DFT-LDA gives PtGeSb2Te5 (#156) (under biaxial strain of +1.5% in the (0001) plane) a density of electronic states g(E) within roughly 0.2 eV on either side of the Fermi level of 0.731 states/eV per atom.
DFT (r2SCAN) gives TiNb2N3 (I4/mmm) (+2% uniaxial strain along [110]) a density of electronic states g(E) within roughly 0.2 eV on either side of the Fermi level of 0.468 states/eV per atom.
DFT (PBEsol) predicts that PtMn2 intermetallic (#71) (cell parameters taken from PtNi2) has a density of electronic states g(E) within roughly 0.2 eV on either side of the Fermi level of 1.414 states/eV per atom, an average vF of 2.751 10⁵ m/s, a spin polarization near EF of -3.90 % and a maximum local spin moment of 0.760 μ_B.
DFT (r2SCAN) gives the barium zirconium niobium oxide Ba2ZrNbO6 (#123) a density of electronic states g(E) within roughly 0.2 eV on either side of the Fermi level of 0.270 states/eV per atom.
LAK gives GeWO5 (#38) a density of electronic states g(E) within roughly 0.2 eV on either side of the Fermi level of 0.101 states/eV per atom.
RPBE predicts that LaLuTi2O6 (P4/mmm) has a density of electronic states g(E) within roughly 0.2 eV on either side of the Fermi level of 0.433 states/eV per atom.
DFT (r2SCAN) gives LiMgPdAu intermetallic (#216) a density of electronic states g(E) within roughly 0.2 eV on either side of the Fermi level of 0.313 states/eV per atom and an average vF of 8.833 10⁵ m/s.
Experimentally, DyAl2 (Fd-3m) has an ordered moment of 9.5 μB (C15, for Dy, neutron diffraction). DFT (r2SCAN) predicts that dysprosium dialuminide (#227) has a density of electronic states g(E) within roughly 0.2 eV on either side of the Fermi level of 2.006 states/eV per atom, a spin polarization near EF of -70.73 % and a maximum local spin moment of 4.803 μ_B.
DFT (r2SCAN) gives CoNi2Cu (C2/m) (+2% biaxial strain in the (001) plane) a density of electronic states g(E) within roughly 0.2 eV on either side of the Fermi level of 0.874 states/eV per atom, an average vF of 3.206 10⁵ m/s, a spin polarization near EF of -65.66 % and a maximum local spin moment of 1.889 μ_B.
DFT-LDA predicts that BaAg2PAs (#107) has a density of electronic states g(E) within roughly 0.2 eV on either side of the Fermi level of 0.359 states/eV per atom.
revTPSS gives the nickel cadmium aluminum carbide Ni6CdAlC2 (#123) a density of electronic states g(E) within roughly 0.2 eV on either side of the Fermi level of 0.541 states/eV per atom.
MS2 predicts that the lead gallium telluride Pb2Ga2Te5 (#164) has a density of electronic states g(E) within roughly 0.2 eV on either side of the Fermi level of 0.381 states/eV per atom.
DFT (PBE) gives Na6SiO (#187) a density of electronic states g(E) within roughly 0.2 eV on either side of the Fermi level of 0.329 states/eV per atom.
revPBE gives Co2Pd2GeSi3 (#6) a density of electronic states g(E) within roughly 0.2 eV on either side of the Fermi level of 0.314 states/eV per atom.
In experiments on Co (P63/mmc), the ordered moment is 1.71 μB (powder, for Co). DFT (PBE) predicts that hcp cobalt (#194) has a density of electronic states g(E) within roughly 0.2 eV on either side of the Fermi level of 0.900 states/eV per atom, a spin polarization near EF of -65.77 % and a maximum local spin moment of 1.636 μ_B.
PBE+D3(BJ) predicts that 1T-platinum diselenide (#164) (under biaxial strain of -2.25% in the (0001) plane) has a density of electronic states g(E) within roughly 0.2 eV on either side of the Fermi level of 0.238 states/eV per atom, an average vF of 4.451 10⁵ m/s, an energy relative to the unstrained structure of 12.31 meV atom⁻¹ and an average in-plane stress (σxx + σyy)/2 (tensile > 0) of -4.418 GPa.
DFT (PBE) gives TaNbAl6 (Cmmm) (-2.25% biaxial strain in the (010) plane, other dimensions held) a density of electronic states g(E) within roughly 0.2 eV on either side of the Fermi level of 0.130 states/eV per atom.
DFT (PBE) gives PtPdTe2Se2 (Pm) (+2.4% uniaxial strain along [010]) a density of electronic states g(E) within roughly 0.2 eV on either side of the Fermi level of 0.413 states/eV per atom.
DFT (PBEsol) gives the titanium vanadium carbide Ti3VC4 (#221) a density of electronic states g(E) within roughly 0.2 eV on either side of the Fermi level of 0.302 states/eV per atom, a G_Hill of 200.3 GPa, an isotropic Young's modulus in the Voigt–Reuss–Hill (VRH) scheme of 486.2 GPa, an elastic constant C11 of 588.4 GPa, an elastic constant C12 of 130.3 GPa and an elastic constant C44 of 183.2 GPa.
DFT (r2SCAN) predicts that potassium (#229) has a density of electronic states g(E) within roughly 0.2 eV on either side of the Fermi level of 0.693 states/eV per atom and an average vF of 9.135 10⁵ m/s.
DFT (PBEsol) gives GeMoCSn (#25) a density of electronic states g(E) within roughly 0.2 eV on either side of the Fermi level of 0.495 states/eV per atom and an average vF of 4.526 10⁵ m/s.
r2SCAN+rVV10 predicts that CsCl-type MgSc (+1% uniaxial deformation along [110]) has a density of electronic states g(E) within roughly 0.2 eV on either side of the Fermi level of 1.069 states/eV per atom, an average vF of 3.569 10⁵ m/s, an energy relative to the unstrained structure of 0.554 meV atom⁻¹ and a longitudinal stress in uniaxial tension (+) or compression (−) of 0.800 GPa.
TPSS predicts that the strontium niobium lead oxide Sr2NbPbO6 (#123) has a density of electronic states g(E) within roughly 0.2 eV on either side of the Fermi level of 0.057 states/eV per atom.
DFT (PBEsol) predicts that RuIr intermetallic (#187) (under biaxial strain of +0.5% in the (10-10) plane) has a density of electronic states g(E) within roughly 0.2 eV on either side of the Fermi level of 0.880 states/eV per atom, an average vF of 5.550 10⁵ m/s, an energy relative to the unstrained structure of 1.625 meV atom⁻¹ and an average in-plane stress (σxx + σyy)/2 (tensile > 0) of 3.776 GPa.
DFT-LDA gives the hafnium niobium nickel silicide Hf2NbNiSi4 (#6) a density of electronic states g(E) within roughly 0.2 eV on either side of the Fermi level of 0.464 states/eV per atom.
DFT (PBE) gives the manganese boride Mn3B (#63) (cell parameters taken from Re3B) a density of electronic states g(E) within roughly 0.2 eV on either side of the Fermi level of 1.035 states/eV per atom, a spin polarization near EF of 3.44 % and a maximum local spin moment of 2.759 μ_B.
WC gives CoNiSi2 (Pmn21) a density of electronic states g(E) within roughly 0.2 eV on either side of the Fermi level of 0.326 states/eV per atom.
DFT (PBEsol) predicts that Fe2Co3Ga (P4/mmm) (-3% biaxial strain in the (100) plane) has a density of electronic states g(E) within roughly 0.2 eV on either side of the Fermi level of 0.590 states/eV per atom, a spin polarization near EF of -37.72 %, a maximum local spin moment of 2.688 μ_B and an average in-plane stress (σxx + σyy)/2 (tensile > 0) of -6.741 GPa.
DFT (PBE) gives the niobium chromium germanide NbCrGe (#189) (+4.5% uniaxial deformation along [0001]) (remark: doubtful) a density of electronic states g(E) within roughly 0.2 eV on either side of the Fermi level of 0.630 states/eV per atom.
DFT-LDA predicts that the titanium tungsten niobium silicide TiW2NbSi4 (#25) (-1% uniaxial deformation along [010]) has a density of electronic states g(E) within roughly 0.2 eV on either side of the Fermi level of 0.504 states/eV per atom.
DFT (PBE) predicts that TiAg intermetallic (#221) has a density of electronic states g(E) within roughly 0.2 eV on either side of the Fermi level of 0.888 states/eV per atom, an average vF of 2.887 10⁵ m/s, a spin polarization near EF of 5.67 %, a G_Hill of 31.73 GPa, an isotropic Young's modulus in the Voigt–Reuss–Hill (VRH) scheme of 86.84 GPa and an elastic constant C11 of 123.2 GPa.
DFT-LDA predicts that MoSi2C3 (#44) has a density of electronic states g(E) within roughly 0.2 eV on either side of the Fermi level of 0.474 states/eV per atom.